First-principles data

SnSiGe2O8 (C2/c) was studied in LDA (remark: doubtful: it includes the strain energy of another functional's geometry), where its formation energy from the elements equals -2.24 eV atom⁻¹.

Within PBE+D3(BJ), ReSSe (P63mc) is found to have a formation energy from the elements of -0.27 eV atom⁻¹.

Within PBEsol, BiAsS4 (I41/a) is found to have a formation energy from the elements of -0.02 eV atom⁻¹.

Within MACE-MPA-0+D3(BJ) (machine-learned potential), AgBiSbI (R3m) is found to have a formation energy from the elements of -0.20 eV atom⁻¹.

Within optB86b-vdW, Sr2ZrTiO6 (P4mm) (remark: doubtful: it includes the strain energy of another functional's geometry) is found to have a formation energy from the elements of -3.45 eV atom⁻¹.

Within rSCAN, InLu3O6 (Pm) (remark: doubtful: it includes the strain energy of another functional's geometry) is found to have a formation energy from the elements of -3.26 eV atom⁻¹.

Within LDA, Zn2AsI (R3m) (remark: doubtful: it includes the strain energy of another functional's geometry) is found to have a formation energy from the elements of -0.32 eV atom⁻¹.

SnSiO4 (Cmmm) was studied in PBEsol, where its formation energy from the elements equals -2.15 eV atom⁻¹.

Within LDA, Sn5GeC4 (Imm2) is found to have a formation energy from the elements of 0.78 eV atom⁻¹.

Within SevenNet-l3i5 (machine-learned potential), Ga3As2Sb (P3m1) is found to have a formation energy from the elements of -0.26 eV atom⁻¹.

SnGe3I8 (P-6m2) was studied in r²SCAN+rVV10 (remark: doubtful: it includes the strain energy of another functional's geometry), where its formation energy from the elements equals -0.48 eV atom⁻¹.

LaLuAl2O6 (P-3m1) was studied in PBE, where its formation energy from the elements equals -3.14 eV atom⁻¹.

Ca2ZrTiO6 (P4/mmm) was studied in PBE, where its formation energy from the elements equals -3.09 eV atom⁻¹.

Sc2AgGeN4 (P-6m2) was studied in vdW-DF-C09 (remark: doubtful: it includes the strain energy of another functional's geometry), where its formation energy from the elements equals -0.85 eV atom⁻¹.

Within LDA, GaAl5Sb6 (Pm) (remark: doubtful: it includes the strain energy of another functional's geometry) is found to have a formation energy from the elements of -0.15 eV atom⁻¹.

silicon carbide (SiC) (P63/mmc) was studied in PET-OMat-S (machine-learned potential) (remark: doubtful: it includes the strain energy of another functional's geometry), where its formation energy from the elements equals 0.26 eV atom⁻¹. Measurements on SiC (phase not stated) find a formation enthalpy of -65.3 kJ/mol (298 K, marked uncertain).

Within PBE+U, GdGa2Al (R-3m) is found to have a formation energy from the elements of -0.49 eV atom⁻¹.

Within PBEsol, Pb3CdS4 (R-3m) is found to have a formation energy from the elements of -0.54 eV atom⁻¹.

Within rVV10, GeSb2S4 (R3m) is found to have a formation energy from the elements of -0.35 eV atom⁻¹.

HfWTi2O8 (C222) was studied in r2SCAN (remark: doubtful: it includes the strain energy of another functional's geometry), where its formation energy from the elements equals -3.07 eV atom⁻¹.

Within PET-OMat-S (machine-learned potential), zirconium disilicide (ZrSi2) (Fm-3m) is found to have a formation energy from the elements of 0.21 eV atom⁻¹. In the lab, ZrSi2 (Cmcm) shows a formation enthalpy of -159 kJ/mol (298 K).

Hg3Bi2S2Cl8 (C2/m) was studied in r²SCAN+D3(BJ), where its formation energy from the elements equals -0.92 eV atom⁻¹.

LaYAl2O6 (Fm-3m) was studied in PBE (remark: doubtful: it includes the strain energy of another functional's geometry), where its formation energy from the elements equals -3.19 eV atom⁻¹.

V13Co3 (P4/mmm) was studied in LDA (remark: doubtful: it includes the strain energy of another functional's geometry), where its formation energy from the elements equals -0.13 eV atom⁻¹.

Ir2Cu (Fm-3m) was studied in LDA (remark: doubtful: it includes the strain energy of another functional's geometry), where its formation energy from the elements equals 0.82 eV atom⁻¹.

Within PBE, AgCuNiSn (F-43m) is found to have a formation energy from the elements of 0.07 eV atom⁻¹.

Within PBE, Zr3CrCo8 (R3m) is found to have a formation energy from the elements of -0.21 eV atom⁻¹.

Within PET-OMat-S (machine-learned potential), Ag3Sn (I4/mmm) is found to have a formation energy from the elements of -0.01 eV atom⁻¹. Measurements on Ag3Sn (Pmmn) find a formation enthalpy of -18.8 kJ/mol (extrapolated from measurements at 327 to 427 K, at 298 K, by electromotive force measurements).

Within PBEsol, Ta2VN3 (P-6) is found to have a formation energy from the elements of -1.27 eV atom⁻¹.

SnGe3 (P3m1) was studied in r2SCAN, where its formation energy from the elements equals 0.07 eV atom⁻¹.

Ru4PbSi3 (R3) was studied in r²SCAN+rVV10, where its formation energy from the elements equals -0.23 eV atom⁻¹.

In2YAlN4 (Cm) was studied in revPBE (remark: doubtful: it includes the strain energy of another functional's geometry), where its formation energy from the elements equals -0.44 eV atom⁻¹.